DFT results

At the BLYP level, the (010) surface of Ba2SrAg (Pnma) (16.6 Å film) shows a work function Φ of 0.26 eV. According to PET-MAD-S 1.6 (machine-learned potential), Cu₂P (101) (P4/nmm, tetragonal) (12.2-Å-thick slab) has a surface energy of 0.69 J/m2. At the DFT-r2SCAN level, the point defect Al_Si (next to 1 Ir, 4 Ni and 4 Pd) in Ni₂PdIrSi₂ (P4mm, tetragonal) (site fraction 1/8) shows an energy of substitution of 0.43 eV. At the MACE-MPA-0 (machine-learned potential) level, the neutral point defect V_Pd (next to 4 Pd and 8 Zn) in Zn₂Pd₃Ti (P4/mmm, tetragonal) (24-atom cell, μi = μi(pure element)) shows an E_form of 1.45 eV. At the DFT-PBEsol level, GaFe₅Ge₂ (I4/mmm, tetragonal) shows a density of states N(E) averaged over approximately EF ± 0.4 eV of 0.831 states/eV per atom, a spin polarisation near the Fermi level of 4.93 % and a maximum site-projected spin moment of 2.358 Bohr magnetons. At the DFT-HSE06 level, a (001)-oriented film of CoTi₂ (parent-cubic {100} orientation, thickness of about 10 Å, with replacement of the outermost titanium by niobium) shows a density of states N(E) averaged over approximately EF ± 0.2 eV of 0.515 states/eV per atom, a spin polarisation near the Fermi level of -32.44 % and a maximum site-projected spin moment of 1.795 Bohr magnetons. At the PET-MAD-S 1.6 (machine-learned potential) level, VTi₂Si₂Ge (Cmmm, orthorhombic) shows a ΔEf of -0.41 eV atom⁻¹. At the rVV10 level, the point defect As_Se (site 8 of 9) in Pt₄VSSe₉ (P3m1, trigonal) (site fraction 1/27) (remark: doubtful: the cells may differ in a second way, such as a distortion that only some of them made, so their differences needn't come from the stated change) shows a density of states N(E) averaged over approximately EF ± 0.4 eV of 0.388 states/eV per atom, a spin polarisation near the Fermi level of 41.37 %, a net spin magnetisation per cell of 4.052 Bohr magnetons and a maximum site-projected spin moment of 1.503 Bohr magnetons. At the vdW-DF-cx level, the neutral point defect V_Ge (8-fold site) in Mg₄SrGe₃ (P4/mmm, tetragonal) (32-atom cell, μi = μi(pure element)) (remark: doubtful: it includes the strain energy of another functional's geometry) shows an E_form of 2.12 eV. At the DFT-PBEsol level, Zn₂MgS₃ (Cmc2₁, orthorhombic) shows an incompressibility of 71 GPa. At the DFT-r2SCAN level, Al₂GaC (P6₃/mmc, hexagonal) shows a density of states N(E) averaged over approximately EF ± 0.2 eV of 0.168 states/eV per atom. According to N12-SX, Pt₃SeS₅ (Cm, monoclinic) has a computed electronic band gap of 1.50 eV. According to OFR2, Ga₂AgPd₂Sc (112̄0) (P3̄m1, trigonal) (8.8-Å-thick slab) has a density of states N(E) averaged over approximately EF ± 0.2 eV of 0.478 states/eV per atom. At the MACE-MPA-0 (machine-learned potential) level, Zr4TiMn7V4 (I4mm) shows a polycrystalline transverse sound velocity of 2.354 km s⁻¹ and a Debye characteristic temperature from elastic data of 324.1 K. According to DFT-PBEsol, Ir substituting for Zn in Ti2ZnN (P63/mmc) (1 in 8) has an energy of substitution of -0.31 eV. According to DFT-r2SCAN, Ni₃CuIr₄ (Fmm2, orthorhombic) has a Cu–neighbour distance averaged over the 12 closest atoms of 2.623 Å. According to HSEsol, a (110)-oriented film of InCuTiMg (thickness ≈ 11 Å, Al substituted for the outermost In) (remark: doubtful) has a work function Φ of 3.95 eV. According to DFT-HSE06, the point defect Ge_P (site 2 of 4) in GaIn₂P₂As (Cm, monoclinic) (site fraction 1/12) has a computed max. energy gap near EF of 0.923 eV and a computed HOMO-LUMO gap of 0.000 eV. According to vdW-DF2, MoZrGe (Pnma, orthorhombic) (remark: doubtful: it includes the strain energy of another functional's geometry) has a ΔEf of -0.33 eV atom⁻¹. At the DFT-HSE06 level, Al₆Sb₅As (P6̄2m, hexagonal) shows a computed electronic band gap of 0.00 eV. According to DFT (LDA), B2 YAl has an atomic volume of 21.9 A^3/atom. According to DFT-HSE06, Se substituting for S (4-fold site) in Sc3S4 (P-1) (1 in 16) has a density of states N(E) averaged over approximately EF ± 0.4 eV of 0.241 states/eV per atom. At the DFT-r2SCAN level, Al₂In₃N₄As (Cm, monoclinic) shows a computed electronic band gap of 0.00 eV. At the MACE-MPA-0+D3(BJ) (machine-learned potential) level, PbGaAlBr₆ (R3, rhombohedral) shows a ΔEf of -1.15 eV atom⁻¹. At the rMS-RPBEl level, the point defect Ir_Ca in K2NiF4-type Ca₂SiO₄ (site fraction 1/10) shows a net spin magnetisation per cell of 1 Bohr magnetons and a maximum site-projected spin moment of 0.805 Bohr magnetons. According to DFT-PBEsol, the neutral point defect Oᵢ in YCa₈ (I4/mmm, tetragonal) (27-atom host supercell) has a density of states N(E) averaged over approximately EF ± 0.4 eV of 1.281 states/eV per atom. At the DFT-r2SCAN level, Ni₅FeMn₄ (101) (P4/mmm, tetragonal) (10.7-Å-thick slab) (remark: doubtful) shows a spin polarisation near the Fermi level of -21.17 %. At the PBEsol+D3 level, Al₅As₃Sb₂ (010) (Imm2, orthorhombic) (10.4-Å-thick slab) (remark: doubtful: it includes the strain energy of another functional's geometry) shows a surface energy of 0.81 J/m2. According to MACE-MPA-0 (machine-learned potential), Ca2AlNbO6 (P21/c) has a lowest zone-centre optic mode frequency (negative when imaginary) of 112.3 cm⁻¹. At the HISS level, Cs substituting for Rb in Rb2PdH4 (I4/mmm) (1 in 8) shows a computed max. energy gap near EF of 4.300 eV and a computed HOMO-LUMO gap of 4.300 eV. According to r2SCAN+rVV10, the (110) surface of FeAl (Imma) (9.6 Å film) has a computed electronic band gap of 0.00 eV. Measurements on bulk FeAl (Pm-3m) find a band gap of 0 eV (metallic, no gap). According to DFT-HSE06, Al substituting for Sn (site 1 of 3) in Sr2Cu3ZnSn4 (C222) (1 in 12) has a density of states N(E) averaged over approximately EF ± 0.4 eV of 0.299 states/eV per atom.